Computed values

Task: estimate the PET-OMAD-S (machine-learned potential) result for Cs2AgYI6 in P4/mmm.
Answer: lowest optical phonon at the zone centre (negative if imaginary) 13.78 cm⁻¹

Task: estimate the PBEsol result for tetragonal zirconium dioxide.
Answer: volume 11.1 Å³/atom
Experiment gives ZrO2 (P42/nmc) a volume of 11.13 Å³/atom (diffraction).

Q: What does r2SCAN give for Zn8S4Se3Te in P3m1?
A: The hole mass (harmonic mean over directions) is 0.329 m_e.

Task: estimate the PBE result for InAl$_2$BN$_4$ in #6 (on the lattice of GaAl2BN4).
Answer: mean distance to the nearest neighbour 1.718 Å and mean distance from the In site to its 4 nearest neighbours 2.030 Å